PBE predicts that chalcopyrite MgSiAs2 has a volume of 24 Å³/atom. r2SCAN gives the hafnium zirconium tungsten carbide HfZrWC (P-6m2) a formation enthalpy of -0.3 eV/atom. HSE06@PBE predicts that Ga2S2Te (I41md) (+2.4% biaxial strain in the (001) plane) has a calculated bandgap of 2.9 eV. PBE+D3(BJ) gives VSSe (P3m1) (+1% biaxial strain in the (0001) plane) a unit cell dimension a of 3.244 angstrom, a unit cell dimension c of 23.74 angstrom, a mass density of 4.974 g/cm^3, a mean nearest-neighbor separation of 2.404 angstrom, a shortest S–neighbor distance in the first coordination shell of 2.338 angstrom and a longest S–X distance (X = first-shell neighbor) of 2.369 angstrom. MACE-MPA-0+D3(BJ) (machine-learned potential) gives ordered MgBr0.5Cl1.5 (P-1) a formation enthalpy of -2.0 eV/atom. PBEsol predicts that the Mn-Zn compound MnZn3 (Pm-3m) (remark: not the ground state) has a unit cell dimension a of 3.736 angstrom, a mass density of 7.994 g/cm^3 and a mean nearest-neighbor separation of 2.642 angstrom. In experiments on MnZn3 (Pm-3m), a = 3.85 Å (L1_2, alpha, stable below 320 C). r2SCAN+rVV10 predicts that BN (Fmm2) has a ΔE (vs. P-6m2 phase) of 2.48 meV/atom. r2SCAN gives In3GaSe3S (P3m1) (+1% biaxial strain in the (0001) plane) a hole eff. mass (directional harmonic avg.) of 0.201 mₑ. WC predicts that Pt2GeSi (Pmc21) has an electronic density of states near the Fermi level (within about 0.2 eV) of 0.248 states/eV per atom. Stillinger-Weber (force field) gives Cd5HgS3Te3 (P3m1) (+2% biaxial strain in the (11-20) plane, other dimensions held) a strain energy of 8.202 meV/atom and a half-trace of the in-plane stress tensor (compression negative) of 2.206 GPa. r2SCAN gives YSc2N3 (C2/m) (+1.5% biaxial strain in the (001) plane, other dimensions held) a strain energy of 8.289 meV/atom and a half-trace of the in-plane stress tensor (compression negative) of 6.867 GPa. Vashishta (force field) gives ideal beta-cristobalite SiO2 a volume of 17 Å³/atom. In the lab, it shows a volume of 15.04 Å³/atom (diffraction). PET-MAD-S 1.6 (machine-learned potential) gives the sodium indium sulfide NaInS2 (R-3m) (+3% biaxial strain in the (0001) plane, other dimensions held) a strain energy of 16.59 meV/atom and a half-trace of the in-plane stress tensor (compression negative) of 3.970 GPa. PBE gives TiCu (Amm2) (-1% uniaxial strain along [100]) an electronic density of states near the Fermi level (within about 0.2 eV) of 1.053 states/eV per atom, a strain energy of 0.597 meV/atom and a uniaxial stress (+ tensile, − compressive) of -1.121 GPa. LDA predicts that the Fe-Al compound FeAl6 (Cmcm) has a calculated bandgap of 0.0 eV. r2SCAN predicts that the lanthanum bismuth ruthenium oxide LaBiRu2O6 (P4/mmm) (remark: doubtful: it includes the strain energy of another functional's geometry) has a formation enthalpy of -1.5 eV/atom.